Calculated properties

Formula, Symmetry, Case, Theory, Remark, Volume per atom [Å³/atom], observed
Rh3Ge2, P-3m1, -, r2SCAN meta-GGA, -, 15.0, -
SO3, P2_1/c, ε_biax = +2% in the (010) plane, r2SCAN+D3(BJ), -, 13.5, unstrained SO3 (P21/c): volume = 13.78 Å³/atom (diffraction)
Ge5Si, Imm2, -, PET-OMat-S (machine-learned potential), -, 23.2, -
Au3Sn6BiSb2, C2/m, -1.5% uniaxial strain along [001], HISS, -, 25.6, -
LiNb3O8, Cm, -, r2SCAN meta-GGA, -, 13.3, LiNb3O8 (P21/c): volume = 11.40 Å³/atom (diffraction)
AuZnGe, F-43m, -, rev-vdW-DF2, -, 19.4, -
γ-TeO2, P2_12_12_1, -, DFT (PBEsol), -, 15.1, volume = 15.23 Å³/atom (diffraction)
Sb4AlNAs4, I-4, -, rev-vdW-DF2, -, 25.4, -
TaWMo2, Cmmm, -, HSE06 hybrid DFT, -, 16.1, -
CuO, P3m1, -, DFT (PBEsol), -, 11.0, CuO (C2/c): volume = 10.11 Å³/atom (diffraction)
CaLaIn4, Imm2, -, r2SCAN+SOC, -, 27.9, -
WTiSe3Te, P3m1, -1.5% biaxial strain in the (0001) plane, HSE06+D3(BJ), -, 20.0, -
BeMgSn2As4, I-42m, -, PET-OMAD-S (machine-learned potential), -, 24.5, -
Y2O2Se, P-3m1, -, AM05, -, 16.9, -
SrMgAg2In2, P-3m1, -, HSE06 hybrid DFT, -, 25.3, -
ordered AlP0.25As0.75, R3m, ε_biax = +1% in the (0001) plane, DFT (PBEsol), -, 22.6, -
Cs2Ni4Se3S, Amm2, -, DFT (PBEsol), -, 21.1, -
BaSnF6, Fm-3m, ε_biax = +0.8% in the (001) plane, PBEsol+D3, -, 23.9, -
K2Cd2OSe2, C2/m, -, DFT-LDA, -, 23.6, -
Sr2Ir2AlSi, P4mm, ε_biax = -4.5% in the (001) plane, DFT-LDA, -, 21.8, -
MoN, P6_3/mmc, ε_biax = +2.4% in the (11-20) plane, HISS, -, 10.0, unstrained MoN (P63mc): volume = 10.01 Å³/atom (diffraction)
MoN2, P6_3/mmc, at 5 GPa, mBEEF, -, 9.2, -
Al3B2P3As2, R3m, ε_biax = -0.75% in the (0001) plane, OFR2, -, 17.5, -
ZrMnPt, P4/nmm, -, AM05, not the ground state, 16.7, -
ordered In0.6Ga0.4As0.8Sb0.2, R3m, ε_biax = +2% in the (0001) plane, r2SCAN meta-GGA, -, 28.3, -
ordered SnS0.4Se0.4Te0.2, R3m, ε_biax = +1.2% in the (10-10) plane, r2SCAN meta-GGA, -, 28.1, -
ordered Cd0.5Hg0.5S, Cm, -, HSE06 hybrid DFT, -, 25.7, -
L12 HfPt3, Pm-3m, ε_biax = -0.75% in the (001) plane, HSE06 hybrid DFT, -, 15.9, unstrained HfPt3 (P63/mmc): volume = 15.83 Å³/atom (diffraction)
Sr2Ru4GaGeAs2, Amm2, -, r2SCAN meta-GGA, -, 19.3, -
Sc2NiZn, Cmmm, -, HSE06 hybrid DFT, -, 17.3, -
Nb2TiMo2, I4/mmm, -, PET-OMat-S (machine-learned potential), -, 16.9, -
ordered Sn1.5Si1.5Pb, Amm2, -, DFT (PBEsol), -, 30.1, -